First-principles data

Q: What does GGA-PBEsol give for a (110) slab of fluorite-type dysprosium dihydride (3.7 Å film)?
A: The density of states within about 0.2 eV of the Fermi level is 2.688 states/eV per atom, the spin polarisation near the Fermi level is -90.08 % and the largest spin moment on one atom is 4.638 μB.

Q: What does GFN1-xTB (tight binding) give for the point defect B_Si (site 2 of 2) in ordered Ge0.8Si0.2 (Cm) (1 in 6)?
A: The calculated widest gap near the Fermi level is 0.238 eV and the calculated gap between filled and empty levels is 0.000 eV.
Experiment gives undoped Ge0.8Si0.2 (alloy, Fd-3m) a band gap of 0.86 eV (single crystal).

Task: estimate the HSE12 result for a (110) slab of Hf2FeCu (P4/mmm) (8.8 Å film).
Answer: magnetic moment 0.18 μB per atom

Q: What does HSE give for the point defect Mo_In in chalcopyrite copper indium telluride (1 in 8)?
A: The calculated widest gap near the Fermi level is 0.808 eV, the calculated gap between filled and empty levels is 0.808 eV, the net spin moment of the cell is 1 μB and the largest spin moment on one atom is 0.871 μB.
As measured, undoped CuInTe2 (I-42d) has a band gap of 0.95 eV.